DFT results

## rhombohedral SrAu2Zn (No. 166)
PBEsol results
bulk modulus: 60 GPa

## tetragonal Ti3Ir2Pd (No. 123)
PBEsol results
bulk modulus: 216 GPa

## monoclinic CoSi (No. 12)
PET-OMAD-S (machine-learned potential) results
bulk modulus: 192 GPa
experimental value: CoSi (P213): bulk modulus = 207 GPa

## monoclinic YTl2BiSe3S (No. 6)
PBEsol results
bulk modulus: 45 GPa

## rhombohedral InGa4P2As3 (No. 160)
PET-OMAD-S (machine-learned potential) results
bulk modulus: 66 GPa

## hexagonal Ti6Si2P (No. 189)
PET-OMat-S (machine-learned potential) results
bulk modulus: 148 GPa

## orthorhombic Ti2CSi (No. 26)
PET-MAD-S 1.6 (machine-learned potential) results
bulk modulus: 198 GPa

## hexagonal TiHf4AlC2 (No. 187)
PBEsol results
bulk modulus: 141 GPa